Simulation summary

PBE+D3(BJ) gives SnW3S3Se5 (No. 156) an average volume per atom of 20.0 Å3/atom. MACE-MPA-0 (machine-learned potential) predicts that In2Cu3Ag (No. 38) (+1.2% (001) biaxial strain) has an average volume per atom of 16.6 Å3/atom. DFT (r2SCAN) predicts that CsCl-type MgLu has an average volume per atom of 25.7 Å3/atom. In experiments on it, the volume is 25.33 Å³/atom (diffraction). DFT-PBEsol predicts that InGaPAs (Cm) has an average volume per atom of 24.0 Å3/atom. PET-OMat-S (machine-learned potential) gives Ge2SeTe (P3m1) (+1.5% uniaxial strain along [11-20]) an average volume per atom of 26.2 Å3/atom. PET-OMat-S (machine-learned potential) predicts that W3TaC2 (No. 194) has an average volume per atom of 13.0 Å3/atom. DFT-PBEsol gives B8N7P (Pm) (-0.8% uniaxial strain along [010]) an average volume per atom of 6.5 Å3/atom. DFT-PBEsol predicts that Cd3ZnTe4 (P-43m) has an average volume per atom of 32.6 Å3/atom. MACE-MPA-0 (machine-learned potential) gives Co7GeSi (P3m1) an average volume per atom of 11.1 Å3/atom. DFT (r2SCAN) predicts that CuLiCl2 (No. 166) (P = 9 GPa) has an average volume per atom of 14.5 Å3/atom. PET-MAD-S 1.6 (machine-learned potential) predicts that GaVScAs (No. 31) (P = 8 GPa) has an average volume per atom of 15.4 Å3/atom. WC predicts that TaAl (P4/mmm) has an average volume per atom of 16.5 Å3/atom. PET-MAD-S 1.6+D3(BJ) (machine-learned potential) predicts that In2PSb (R3m) has an average volume per atom of 29.6 Å3/atom. vdW-DF-C09 gives 1T-TiSe2 (P = 1 GPa) an average volume per atom of 20.5 Å3/atom. Experimentally, TiSe2 (P-3m1) at ambient pressure has a volume of 21.80 Å³/atom (diffraction). rev-vdW-DF2 gives GaAuCl4 (No. 12) an average volume per atom of 23.5 Å3/atom. PET-OMat-S (machine-learned potential) gives CuIrTi2 (No. 123) an average volume per atom of 14.7 Å3/atom. PET-OMat-S (machine-learned potential) gives Pb2GeSi5 (No. 35) an average volume per atom of 25.5 Å3/atom. PBE+U gives CdFeTa2O7 (Ima2) an average volume per atom of 13.0 Å3/atom. DFT-PBEsol predicts that NiFeBi2O6 (No. 146) (+2.25% uniaxial strain parallel to [0001]) has an average volume per atom of 11.5 Å3/atom. DFT-PBE gives Zn2Pd2Sm (No. 139) an average volume per atom of 19.3 Å3/atom. PBE+U gives TlMnRbF6 (No. 74) an average volume per atom of 19.9 Å3/atom. DFT-PBE predicts that TbPr2MnB7 (Cmcm) has an average volume per atom of 12.5 Å3/atom. Tersoff (force field) gives moissanite-6H (SiC) an average volume per atom of 9.8 Å3/atom. Experimentally, SiC (P63mc) has a volume of 10.36 Å³/atom (6-layer polytype, diffraction). Stillinger-Weber (force field) gives zinc-blende ZnSe (F-43m) (+3.6% biaxial strain in the (001) plane) an average volume per atom of 23.6 Å3/atom. In experiments on unstrained ZnSe (F-43m), the volume is 22.76 Å³/atom (diffraction). DFT (LDA) predicts that Sn3C (No. 164) has an average volume per atom of 22.9 Å3/atom. DFT-PBEsol gives SnGe2Si3N8 (No. 6) (-1.2% (001) biaxial strain) an average volume per atom of 11.7 Å3/atom. DFT-PBEsol gives Al2ScLaO6 (No. 44) (+3% (010) biaxial strain) an average volume per atom of 10.6 Å3/atom. DFT-PBEsol predicts that Al3Ga2P5 (No. 44) has an average volume per atom of 20.3 Å3/atom. DFT (LDA) predicts that Nb4CN3 (Cmm2) has an average volume per atom of 10.6 Å3/atom. PET-OMat-S (machine-learned potential) predicts that WSnO5 (No. 26) (+1% (100) biaxial strain) has an average volume per atom of 18.0 Å3/atom. DFT (r2SCAN) gives Ga2NiLa (No. 65) (P = 6 GPa) an average volume per atom of 18.6 Å3/atom. r²SCAN+rVV10 predicts that NbTaSi2 (P4/mmm) has an average volume per atom of 16.8 Å3/atom.